{"compound": "zircon-type lutetium(III) phosphate", "method": "r2SCAN meta-GGA", "energy of formation [eV per atom]": -3.3, "experiment": "formation enthalpy -1956 kJ/mol, or -3.378 eV/atom (powder, 298.15 K, oxide-melt solution calorimetry)"}
{"compound": "Sc2RhIr11Sn2B2(112) surface", "space_group": "Cm, no. 8", "method": "r2SCAN meta-GGA", "surface energy [J/m²]": 2.3}
{"compound": "tantalum nitride (Ta3N2)", "space_group": "Pbcn, no. 60", "method": "r2SCAN meta-GGA", "density [g/cm³]": 15.40, "energy above competing phases [meV/atom]": 324, "cohesive energy [eV/atom]": 7.53, "states at Fermi level [per eV per atom]": 0.35}
{"compound": "Ba2NiSeO6", "space_group": "P6_3mc, no. 186", "method": "r²SCAN+U", "net moment [μB per atom]": 0.0}